First-principles data

[PET-OMat-S (machine-learned potential)] half-Heusler MgCuBi (F-43m): heat of formation = -0.10 eV atom⁻¹
[MACE-MPA-0 (machine-learned potential)] GaIrTh (P-62m): cell volume per atom = 20.6 Å3/atom
[MACE-MPA-0 (machine-learned potential)] hexagonal La2O3 (P-3m1), -1.5% equibiaxial strain in (11-20): cell volume per atom = 16.3 Å3/atom [experiment: unstrained La2O3 (Ia-3): volume 18.62 Å³/atom (diffraction)]
[r²SCAN] SnGe (I-4m2), +0.8% equibiaxial strain in (001): electronic DOS in a window of about ±0.2 eV centered on the Fermi energy = 0.078 states/eV per atom, strain energy = 0.852 meV/atom, half-trace of the in-plane stress tensor (compression negative) = 0.681 GPa
[GGA-PBEsol] RuTiO3 (R3c), at a pressure of 2.5 GPa: cell volume per atom = 9.9 Å3/atom
[GGA-PBE] cubic ZnRbF3, +1.5% equibiaxial strain in (111): lattice parameter a = 4.215 Å, ρ_calc = 4.612 g/cm^3, average nearest-neighbor distance ⟨d_NN⟩ = 2.277 Å, shortest bond length from Rb to its first coordination sphere = 2.955 Å, d_max from Rb to its first coordination shell = 3.006 Å, out-of-plane strain ε_⊥ for the (111) orientation = -1.090 % [experiment: unstrained ZnRbF3 (cubic perovskite, Pm-3m): a = 4.11 Å (low-temperature phase)]
[r2SCAN+D3(BJ)] NbW3Se8 (Pm): cell volume per atom = 21.1 Å3/atom
[GGA-PBE] B2 RuTi: cell volume per atom = 14.6 Å3/atom [experiment: volume 14.42 Å³/atom (diffraction)]
[PET-OMAD-S+D3(BJ) (machine-learned potential)] GaInSe2 (P63mc): heat of formation = -0.45 eV atom⁻¹
[SevenNet-0 (machine-learned potential)] MoIrO5 (Amm2), +0.8% equibiaxial strain in (001): strain energy = 2.278 meV/atom, half-trace of the in-plane stress tensor (compression negative) = 3.236 GPa
[TPSS] MnTe (P63/mmc) (remark: doubtful): electronic DOS in a window of about ±0.2 eV centered on the Fermi energy = 0.245 states/eV per atom
[r²SCAN] wurtzite ZnTe (P63mc), +3% biaxial strain in the (0001) plane: strain energy = 16.12 meV/atom, half-trace of the in-plane stress tensor (compression negative) = 2.910 GPa
[HSE06@PBE] Hf3ZrO8 (Amm2), -0.8% biaxial strain in the (001) plane: computed smallest direct gap = 6.496 eV
[GGA-PBEsol] In2B2SbP3 (Fmm2): heat of formation = 0.15 eV atom⁻¹
[PBE+D3(BJ)] InGe2TaTe8 (Cm), +1.5% strain along [010], no Poisson relaxation: electronic DOS in a window of about ±0.4 eV centered on the Fermi energy = 0.321 states/eV per atom, strain energy = 1.150 meV/atom, uniaxial stress (+ tensile, − compressive) = 1.004 GPa
[LAK] SiSn (Imm2) (remark: doubtful: it includes the strain energy of another functional's geometry): heat of formation = 0.21 eV atom⁻¹